Simulation summary

| Compound | Space group | Functional | Remark | Wiedemann–Franz electronic thermal conductivity at 300 K [W/(m·K)] | Pugh's ductility index (B/G) | Speed of longitudinal sound waves [km s⁻¹] | Shear wave velocity [km s⁻¹] | Debye velocity [km s⁻¹] | Debye temp. [K] | Minimum phonon thermal conductivity [W/(m·K)] | lab value |
|---|---|---|---|---|---|---|---|---|---|---|---|
| Cu | Fm-3m | r2SCAN | metallic, and in good metals electrons carry most of the heat | 430 | 2.84 | 5.10 | 2.50 | 2.81 | 371 | 1.1 | longitudinal speed of sound 5010 m/s (298 K, rolled), transverse speed of sound 2.304 km/s (fcc, resonant ultrasound spectroscopy), mean speed of sound 2.612 km/s (Debye average of CRC Handbook measured speeds), Debye temperature 345 K (approximate) |
| hexagonal GaTi3N2 | P63/mmc, hexagonal | r2SCAN | metallic, and in good metals electrons carry most of the heat | 8.7 | 1.53 | 8.02 | 4.73 | 5.25 | 687 | 1.9 | - |
| tetragonal Ru2AuAl3 | P4/mmm, tetragonal | r2SCAN | metallic, and in good metals electrons carry most of the heat | 110 | 1.89 | 5.88 | 3.28 | 3.65 | 450 | 1.2 | - |
| Cu7Ge | Fm-3m | r2SCAN | metallic, and in good metals electrons carry most of the heat | 120 | 3.23 | 4.91 | 2.30 | 2.59 | 338 | 1.0 | - |
| tetragonal Pt4CuAu | P4/mmm, tetragonal | r2SCAN | metallic, and in good metals electrons carry most of the heat | 55 | 4.64 | 3.92 | 1.60 | 1.81 | 219 | 0.65 | - |
| rhombohedral Sc4Ir2Cu | R-3m, rhombohedral | r2SCAN | metallic, and in good metals electrons carry most of the heat | 33 | 2.82 | 4.73 | 2.32 | 2.60 | 292 | 0.74 | - |
| orthorhombic Pd4Si | Cmmm, orthorhombic | r2SCAN | metallic, and in good metals electrons carry most of the heat | 100 | 3.08 | 5.03 | 2.39 | 2.69 | 324 | 0.89 | - |
| tetragonal HfTiPdCu | P4mm, tetragonal | r2SCAN | metallic, and in good metals electrons carry most of the heat | 35 | 2.25 | 4.81 | 2.54 | 2.84 | 335 | 0.86 | - |
| rhombohedral Ca2Mg3Al | R-3m, rhombohedral | r2SCAN | metallic, and in good metals electrons carry most of the heat | 49 | 1.41 | 6.13 | 3.70 | 4.09 | 410 | 0.85 | - |
| trigonal Ag2Al7 | P-31m, trigonal | r2SCAN | metallic, and in good metals electrons carry most of the heat | 110 | 2.54 | 5.65 | 2.87 | 3.22 | 378 | 0.99 | - |
| tetragonal TaNbMo2 | P4/mmm, tetragonal | r2SCAN | metallic, and in good metals electrons carry most of the heat | 150 | 2.94 | 5.42 | 2.62 | 2.94 | 343 | 0.91 | - |
| monoclinic Ta4Nb2C5 | C2/m, monoclinic | r2SCAN | metallic, and in good metals electrons carry most of the heat | 21 | 1.52 | 6.48 | 3.83 | 4.25 | 552 | 1.5 | - |